Simulation summary

crystal, space group, system, functional, remark, ionization potential [eV], experimental value
K₂NaI₃(1 0 0), Immm, 9.5 Å thick film, PBEsol+D3(BJ), -, 5.4, -
GeP, P-3m1, "sheet, 3 layers", r2SCAN+D3(BJ), -, 5.1, -
LiSrBi(1 0 0), P4/nmm, 4.8 Å thick film, MVS, -, 3.1, -
Ga3Al2P4Sb, Imm2, "(100) surface, 7.9 Å film", r2SCAN, -, 4.9, -
WMo2Se4Te2, -, "S substituting for Se (site 2 of 4) in a sheet, 1 in 12", HSE12, doubtful, 5.9, -
Pb₃Sn₂SeTe₄(0 1 0), Imm2, 12.6 Å thick film, LDA, -, 4.5, -
Rh2O3(II)-type iron(III) oxide(1 0 0), Pbcn, 10.3 Å thick film, HSE06, -, 5.4, "Fe2O3 (hematite (alpha, corundum type), R-3c): ionisation energy 6.6 eV (film, photoelectron spectroscopy)"
PtS2Cl2, C2/m, "sheet, 2 layers", TASK, -, 7.1, -
In₂Ga₄Te₅Se, -, "neutral Se on the Te site (Se_Te) (site 5 of 5) in a sheet, supercell of 36 atoms", PBEsol, doubtful, 5.1, -
Ce2N2Se, P-3m1, "(11-20) surface, 3.9 Å film", HSE12, -, 5.2, -
Tl2Pb2Se3, C2/m, "(110) surface, 12.4 Å film", HSE06, -, 4.8, -
Ag₂GeSiS₄(1 1 0), Pmn2₁, 10.3 Å thick film, PBEsol, -, 5.5, -
CsCNSe, Pnma, "(010) surface, 6.3 Å film", WC, -, 5.2, -
CsCaMnCl₆(1 0 0), C2, 3.5 Å thick film, r2SCAN, -, 7.2, -
RbSnCl₃ (rubidium tin trichloride), P2₁/m, "(1 0 0) surface plane, 16.5 Å thick film", PBEsol+D3, -, 5.7, -
SrZnO₂ (strontium zinc oxide), Pnma, "(0 1 0) surface plane, 8.3 Å thick film", PBEsol, -, 4.2, -
K₂CdO₂(0 1 0), Pbcn, 6.1 Å thick film, HISS, "doubtful: the cells may differ in a second way, such as a distortion that only some of them made, so their differences needn't come from the stated change", 3.6, -
Ba₂MgS₂I₂(1 0 0), I4/mmm, 9.9 Å thick film, vdW-DF3-opt1, -, 5.2, -
SrBiO3, R-3, "(11-20) surface, 6.1 Å film", HSE06, -, 6.0, -
Tl₂HSBr, -, "(100) surface slab, around 12 Å in thickness, indices relative to the ordered structure's axes, outermost Tl exchanged for In", PBEsol, -, 4.8, -
Ag₂GeSbS₄(1 1 0), Pmn2₁, 10.3 Å thick film, r2SCAN+D3(BJ)-ATM, -, 5.1, -
Cd₄ZnSeTe₄(1 0 0), I4̄m2, 6.7 Å thick film, r2SCAN, -, 5.5, -
TiVO₄(1 1 0), C222₁, 4.6 Å thick film, HSE06, -, 7.3, -
Al₃BNP₃(0 1 0), Cm, 5.2 Å thick film, PBEsol, -, 5.2, -